Simulation summary

formula; symmetry; system; method; remark; result; experiment
wurtzite ZnS; -; -; evGW0@PBEsol; -; "theoretical widest band gap in the vicinity of the Fermi level 3.327 eV; theoretical gap between the highest occupied and lowest unoccupied levels 3.327 eV"; band gap 3.91 eV (2H, 2 K, gap at Gamma)
Mg3Cd2ZnSe6; P3m1, No. 156; As_Se defect (next to 1 Mg and 3 Zn), substituted fraction x = 1/24; r²SCAN; -; "theoretical widest band gap in the vicinity of the Fermi level 1.195 eV; theoretical gap between the highest occupied and lowest unoccupied levels 0.274 eV"; -
ordered W0.25Mo0.75S0.5Se1.5; Pm, No. 6; vanadium atom occupying a Mo lattice site (site 2 of 3), substituted fraction x = 1/6; M06-SX; doubtful: the k-mesh, or the interpolation on it, may be too coarse; "theoretical widest band gap in the vicinity of the Fermi level 0.995 eV; net μ_spin per cell 0.500 μB; largest single-site spin moment (m_max) 0.766 μB"; -
rhombohedral BaTiO3; -; -; DD-r²SCANH; -; "theoretical widest band gap in the vicinity of the Fermi level 4.129 eV; theoretical gap between the highest occupied and lowest unoccupied levels 4.129 eV"; BaTiO3 (tetragonal perovskite): band gap 3.2 eV (approximate value)
KAgOsCl6; P312, No. 149; -; r²SCAN; doubtful: the cell's symmetry or starting geometry may have kept it from a lower structure; "theoretical widest band gap in the vicinity of the Fermi level 1.602 eV; theoretical gap between the highest occupied and lowest unoccupied levels 0.000 eV"; -
α-OsP4; P21/c, No. 14; -; DD-r²SCANH; -; "theoretical widest band gap in the vicinity of the Fermi level 1.168 eV; theoretical gap between the highest occupied and lowest unoccupied levels 1.168 eV"; band gap 0.4 eV (r, CdP4 type, powder, 300 to 500 K, thermal gap, twice the resistivity activation energy, resistivity vs temperature)
chalcopyrite ZnSiP2; -; Fe_Si defect, substituted fraction x = 1/8; HSEsol+SOC; -; "theoretical widest band gap in the vicinity of the Fermi level 1.333 eV; theoretical gap between the highest occupied and lowest unoccupied levels 1.333 eV"; ZnSiP2 (chalcopyrite, I-42d): band gap 2.1 eV (earlier experiments on single crystals)
Na2PdH4; I4/mmm, No. 139; neutral V_Pd defect, supercell size: 28 atoms; HSE; -; "theoretical widest band gap in the vicinity of the Fermi level 2.623 eV; theoretical gap between the highest occupied and lowest unoccupied levels 2.623 eV"; -
ordered In0.375Ga0.25Al0.375As; Cm, No. 8; Ge_Al defect (site 1 of 3), substituted fraction x = 1/9; HSE; -; "theoretical widest band gap in the vicinity of the Fermi level 0.984 eV; theoretical gap between the highest occupied and lowest unoccupied levels 0.000 eV"; -
CaF2; Fm-3m; Ce substituting for Ca, 1 in 8; r²SCAN; -; "theoretical widest band gap in the vicinity of the Fermi level 7.693 eV; theoretical gap between the highest occupied and lowest unoccupied levels 0.000 eV"; undoped CaF2 (Fm-3m): band gap 12.1 eV
LiMoS2; P-1; neutral Mo-on-Li antisite (site 1 of 2), 32-atom cell; r²SCAN; -; "theoretical widest band gap in the vicinity of the Fermi level 0.495 eV; theoretical gap between the highest occupied and lowest unoccupied levels 0.495 eV"; -
Ba3Ti2PbO9; P-3m1, No. 164; -; HSE; -; "theoretical widest band gap in the vicinity of the Fermi level 3.484 eV; theoretical gap between the highest occupied and lowest unoccupied levels 3.484 eV"; -